First-principles data

[r2SCAN meta-GGA] Zr2TiO6 (I41/amd): magnetization M = 0.0 μB per atom
[r2SCAN+U] In2Cu2O5 (Pna21): maximum on-site magnetic moment = 0.67 μ_B, magnetization = 0.00 T, E(lowest non-FM order) − E(FM) = -1 meV per magnetic atom
[r2SCAN meta-GGA] V2Hf6Ge (P-62m): magnetization M = 0.4 μB per atom
[r2SCAN+U] Tc3AlCu3LaO12 (P2/c): magnetization M = 0.0 μB per atom
[r2SCAN meta-GGA] CuCoVTiCa (P-3m1): atomic volume = 19 Å3/atom
[r2SCAN with independent particles and HSE06's gap] VAl2O4 (I-42d), gap: HSE06, wavelength: 589, thickness: 500: optical absorption coefficient α at 589 nm = 0.00 per μm, theoretical maximum solar cell efficiency for a film 500 nm thick = 2.7 %, ε∞ (IPA) = 3.67
[r2SCAN meta-GGA] Ca2TaTe4 (Immm): atomic volume = 34 Å3/atom
[r2SCAN meta-GGA] RuSnNa2O6 (P21/c): K0 = 138 GPa
[r2SCAN meta-GGA] Pd2VTiSi2(2 1 0) surface (P21/m): work function Φ = 4.7 eV
[r2SCAN meta-GGA] CeSi2O6 (P-31m): formation energy = -3.1 eV per atom
[r2SCAN+rVV10] SnZrMgO4 (Pc): atomic volume = 14 Å3/atom
[r2SCAN+rVV10] VAu2Sb (P21/m): formation energy = -0.1 eV per atom
[r2SCAN+U] MnFe2IrO6 (P-1): computed direct band gap = 0.30 eV
[r2SCAN meta-GGA] Ti7B3 (C2/m): formation energy = -0.5 eV per atom
[r2SCAN meta-GGA] Ti4Hf3Li5Te14 (P-3m1) (remark: the magnetic order is undecided): maximum on-site magnetic moment = 0.97 μ_B, magnetization = 0.07 T, magnitude of the spin polarization at the Fermi level = 69 %, E(lowest non-FM order) − E(FM) = 0.0 meV per magnetic atom
[r2SCAN meta-GGA] AgTaBa (P63/mmc): formation energy = 0.9 eV per atom
[a learned potential, on a structure that the potential relaxed and DFT didn't] Ni2P2O7 (dinickel diphosphate) (P-31m): MLIP-relaxed volume (no DFT relaxation) = 11.54 Å3/atom, MLIP formation energy (MLIP-relaxed structure, no DFT relaxation) = -2.108 eV per atom, MLP-predicted formation energy with respect to competing phases for a structure relaxed by the MLP only, without DFT = 39 meV/atom; vs lab value: Ni2P2O7 (P21/c): volume 10.68 Å³/atom (diffraction)
[r2SCAN+rVV10] Ni2TeS2 (P3): formation energy = -0.4 eV per atom
[r2SCAN meta-GGA] GaY2LaO6 (Pna21): density = 5.52 g/cc, decomposition energy (negative if stable) = 26 meV/atom, crystal binding energy relative to isolated atoms = 6.61 eV per atom
[r2SCAN meta-GGA] Ti2MoN4 (Amm2): density = 5.81 g/cc, crystal binding energy relative to isolated atoms = 6.20 eV per atom, D(EF) = 0.17 per eV per atom
[r2SCAN meta-GGA] Y2BO3N (P3m1): magnetization M = 0.0 μB per atom
[PBEsol+DMFT at 600 K with a fixed double counting, paramagnetic] Heusler Pd2TiSn (Fm-3m), double counting: fixed, kelvin: 600: band gap of the paramagnetic state from DMFT = 0.0 eV, m*/m_DFT from DMFT = 1.20, electronic specific heat coefficient γ per formula unit from dynamical mean-field theory = 6.3 mJ/(mol K²), maximum persistent local magnetic moment along one axis in the paramagnetic state (DMFT) = 0.20 μ_B, largest instantaneous local magnetic moment along one axis from DMFT = 1.64 μ_B
[r2SCANh] Mn2GaAlAs4O16 (C2) (remark: the magnetic order is undecided): maximum on-site magnetic moment = 3.20 μ_B, magnetization = 0.27 T, E(lowest non-FM order) − E(FM) = 0.0 meV per magnetic atom
[r2SCAN meta-GGA] MgPdCu (Pnma): formation energy = -0.3 eV per atom
[r2SCAN meta-GGA] SnBi2CaO8 (P2): K0 = 130 GPa
[r2SCAN meta-GGA] PtGeF6(1 1 1) surface (Fm-3m): γ_surf = 0.1 J/m²
[r2SCAN meta-GGA] Ti3Te2 (I4/mmm): magnetization M = 0.0 μB per atom
[r2SCAN meta-GGA] MnNbGe (P-62m): density = 7.93 g/cc, decomposition energy (negative if stable) = -58 meV/atom, crystal binding energy relative to isolated atoms = 4.95 eV per atom, D(EF) = 0.57 per eV per atom
[r2SCAN meta-GGA] orthorhombic dimanganese boride(1 1 2) surface: work function Φ = 4.2 eV
[r2SCAN+U] Cu3B7O13 (F-43c): density = 3.64 g/cc, decomposition energy (negative if stable) = 30 meV/atom, D(EF) = 0.31 per eV per atom
[HSE06 hybrid DFT] AlCdSbSe (R3m): computed energy gap = 1.3 eV
[r2SCAN meta-GGA] Au2CdGeTe4 (I-42m): atomic volume = 32 Å3/atom